MACE-MPA-0 (machine-learned potential) run on WC-type niobium nitride (P-6m2), at 3 GPa finished: volume per atom = 10.8 Å3/atom [experiment: NbN (P-6m2) at ambient pressure: volume = 10.44 Å³/atom (diffraction)]
CHGNet 0.3.0 (machine-learned potential) run on Na2MnFeF6 (C2/m) (remark: not the ground state) finished: volume per atom = 12.7 Å3/atom
MEAM (force field) run on CuPt (P4/mmm), at 4.5 GPa finished: volume per atom = 13.2 Å3/atom
PET-OMat-S (machine-learned potential) run on Ti4Hf2CN (P-3m1) finished: volume per atom = 15.2 Å3/atom
DFT-PBEsol run on rock-salt tin selenide, -1.5% uniaxial strain along [001] finished: volume per atom = 25.8 Å3/atom [experiment: unstrained SnSe (Fm-3m): volume = 27.27 Å³/atom (diffraction)]
RPBE run on TiWCN (R3m) finished: volume per atom = 10.3 Å3/atom
PET-OMat-S (machine-learned potential) run on In3PAsSb (Imm2) finished: volume per atom = 30.7 Å3/atom
DFT-PBEsol run on Sn2SbVO6 (Pmm2) finished: volume per atom = 14.1 Å3/atom
EAM (force field) run on Ag (Fm-3m) finished: volume per atom = 17.1 Å3/atom [experiment: volume = 17.06 Å³/atom (diffraction)]
DFT-PBEsol run on BeSc2P2S (P-6m2) finished: volume per atom = 20.6 Å3/atom
PET-OMat-S (machine-learned potential) run on ordered Cd0.4Hg0.4Zn0.2Se (Imm2) finished: volume per atom = 28.9 Å3/atom
r2SCAN+D3(BJ)-ATM run on Nb3Mo3C2N4 (P-3m1) finished: volume per atom = 10.6 Å3/atom
PET-OMat-S (machine-learned potential) run on chalcopyrite lithium thioindate finished: volume per atom = 23.3 Å3/atom [experiment: LiInS2 (Pna21): volume = 22.43 Å³/atom (diffraction)]
LAK run on ordered LiTa0.5Nb0.5O3 (R3), +2.4% biaxial strain in the (0001) plane finished: volume per atom = 11.2 Å3/atom
DFT-PBE run on tantalum pentoxide (Pmmn) finished: volume per atom = 14.2 Å3/atom [experiment: Ta2O5 (Pmmm): volume = 12.73 Å³/atom (diffraction)]
DFT-PBE run on ZrMoNiSi2 (I-4m2) finished: volume per atom = 15.4 Å3/atom
GFN1-xTB (tight binding) run on ordered Sn0.6Ge0.2Si0.2 (R3m), -3% biaxial strain in the (0001) plane finished: volume per atom = 28.3 Å3/atom
DFT-PBEsol run on Mg2ZnO3 (P-3m1), -2.4% biaxial strain in the (0001) plane finished: volume per atom = 9.1 Å3/atom
PET-OMat-S (machine-learned potential) run on ordered Ge0.375Si0.625 (Pmm2), +2% biaxial strain in the (001) plane finished: volume per atom = 22.1 Å3/atom
DFT-PBE run on CoNiCu (P3m1), -1.6% uniaxial strain along [11-20] finished: volume per atom = 11.2 Å3/atom
EAM (force field) run on CoAl3 (Pm-3m) finished: volume per atom = 14.4 Å3/atom
PET-OMAD-S (machine-learned potential) run on ordered Cd0.6Zn0.4S0.6Se0.4 (R3m) finished: volume per atom = 23.8 Å3/atom
SevenNet-l3i5 (machine-learned potential) run on TaSbO5 (Pm) (remark: doubtful) finished: volume per atom = 14.1 Å3/atom
PW91 run on CsLaTi2S6 (P-6m2), at 4.5 GPa finished: volume per atom = 21.0 Å3/atom